Simulation summary

| formula | symmetry | system | functional | volume [Å^3/atom] | expt. |
|---|---|---|---|---|---|
| Zn2SnGeO6 | R3 | - | rigid-ion Morse (force field) | 10.2 | - |
| Al1 As3 Ga1 In2 Sb1 | Cm, No. 8 | - | GGA-PBEsol | 27.0 | - |
| L12 AuCu3 | Pm-3m, No. 221 | biaxial ε∥ = -0.8%, (001) plane | EAM (force field) | 13.0 | unstrained AuCu3 (Pm-3m): volume 13.08 Å³/atom (diffraction) |
| γ-silicon nitride | Fd-3m, No. 227 | biaxial ε∥ = +1%, (001) plane | GGA-PBE | 8.5 | unstrained Si3N4 (P63/m): volume 10.42 Å³/atom (diffraction) |
| Al1 Ga1 Se8 V2 | C2, No. 5 | biaxial ε∥ = -0.75%, (001) plane | CHGNet 0.3.0 (machine-learned potential) | 28.4 | - |
| TiOCl | Pmmn | +3% biaxial strain in the (001) plane | LDA | 15.6 | unstrained TiOCl (Pmmn): volume 17.14 Å³/atom (diffraction) |
| Cd1 S2 Zn1 | P3m1, No. 156 | - | r²SCAN | 22.4 | - |
| 14H-silicon carbide | - | at 7.5 GPa | GGA-PBEsol | 10.0 | SiC (P3m1) at ambient pressure: volume 10.35 Å³/atom (diffraction) |
| Hg2 S1 Te3 Zn2 | Pm, No. 6 | - | PET-OMAD-S (machine-learned potential) | 28.8 | - |
| FeCoAl2 | Fm-3m | - | PW91 | 11.7 | - |
| Br6 Rb2 W1 | Fm-3m, No. 225 | - | GGA-PBE | 34.3 | volume 32.06 Å³/atom (diffraction) |
| Mg1 O3 Zn2 | C2, No. 5 | C2 chemical order, 56% hetero-pairs | rigid-ion Morse (force field) | 11.8 | - |
| LiAu3O2 | R-3m | - | SevenNet-l3i5 (machine-learned potential) | 16.3 | - |
| Au3 Pd1 | I4/mmm, No. 139 | uniaxially strained by +1.5% along [001] | GGA-PBEsol | 16.3 | - |
| Hf1 N3 Nb1 Zr1 | P3m1, No. 156 | biaxial ε∥ = +0.5%, (0001) plane | GGA-PBE | 11.6 | - |
| Li9Sn4 | P63/mmc | +0.8% biaxial strain in the (0001) plane | GGA-PBE | 19.5 | - |